First-principles data

crystal & space group & case & functional & remark & result & expt. \\
\hline
TaNbPd2 & P4mm & on the lattice of TaVPd2 & rev-vdW-DF2 & - & density of states within about 0.2 eV of the Fermi level 0.688 states/eV per atom; mean Fermi velocity 3.935 10⁵ m/s & - \\
Ac$_{3}$LuO$_{6}$ & Cm & - & PBEsol & - & density 9.408 g/cm³; mean distance to the nearest neighbour 2.324 Å; lattice constant a 13.81 Å; lattice constant b 4.054 Å; lattice constant c 6.688 Å; β of the conventional cell 116.2 ° & - \\
Mg$_{6}$GeO$_{8}$ & Fm$\bar{3}$m & - & LDA+U & - & volume 9.6 Å³ per atom & - \\
alpha-AgGaO$_{2}$ & - & uniaxial strain ∥ [1$\bar{1}$00]: +1.5% & PET-OMAD-S+D3(BJ) (machine-learned potential) & - & volume 11.8 Å³ per atom & unstrained AgGaO2 (Pna21): volume 13.59 Å³/atom (293 K, diffraction) \\
CdPb2I6 & C2/m & on the lattice of MgPb2I6 & rVV10 & without LO-TO splitting & highest zone-center phonon frequency 116 cm⁻¹ & - \\
Sr$_{2}$LaTaO$_{6}$ & R$\bar{3}$ & - & PBEsol & without LO-TO splitting & highest zone-center phonon frequency 765 cm⁻¹ & - \\
MgVGe & P4/nmm & P = 4 GPa & PBEsol & - & density of states within about 0.2 eV of the Fermi level 0.507 states/eV per atom & - \\
Sn$_{2}$Cd$_{3}$SSe$_{4}$ & R3m & - & PBEsol & - & density of states within about 0.2 eV of the Fermi level 0.092 states/eV per atom & - \\
YCuS$_{2}$ & P2/m & - & r2SCAN & - & mean electron effective mass 0.46 electron masses & - \\
LuTiN$_{2}$ & R$\bar{3}$m & lattice fixed to that of YTiN$_{2}$ & r2SCAN & - & mean distance to the nearest neighbour 2.239 Å; mean distance from the Lu site to its 6 nearest neighbours 2.343 Å & - \\
NbMo2 & Cmcm & - & r2SCAN & - & lattice constant a 3.195 Å; lattice constant b 13.62 Å; lattice constant c 4.511 Å; density 9.641 g/cm³; mean distance to the nearest neighbour 2.724 Å; shortest distance from Nb to its first shell of neighbours 2.764 Å & - \\
BaIn$_{2}$S$_{2}$Se$_{2}$ & Cccm & - & LAK & doubtful: it includes the strain energy of another functional's geometry & formation energy -1.33 eV per atom & - \\
AgTlSiSe$_{4}$ & I$\bar{4}$ & - & WC & - & formation energy -0.29 eV per atom & - \\
LuNiGa & P$\bar{6}$m2 & - & HSEsol & - & calculated band gap 0.00 eV & - \\
LaIrAu & P$\bar{6}$m2 & - & PBEsol & - & lowest optical phonon at the zone centre (negative if imaginary) 68.43 cm⁻¹ & - \\
Ga2AlN2Sb & Cm & - & PET-OMat-S (machine-learned potential) & - & highest zone-centre vibration of the computed cell 584.6 cm⁻¹ & - \\